Computed values

Calculations on 3C-SiC (+1.2% uniaxial strain along [110]) with EDIP (force field) yield a mean atomic volume of 10.4 Å³/atom. When unstrained SiC (F-43m) is measured, the volume is 10.35 Å³/atom (diffraction).
With r²SCAN, we obtain for cubic BAs (F-43m) (+0.8% uniaxial strain along [001]) a mean atomic volume of 13.8 Å³/atom. In the lab, unstrained BAs (F-43m) shows a volume of 13.63 Å³/atom (diffraction).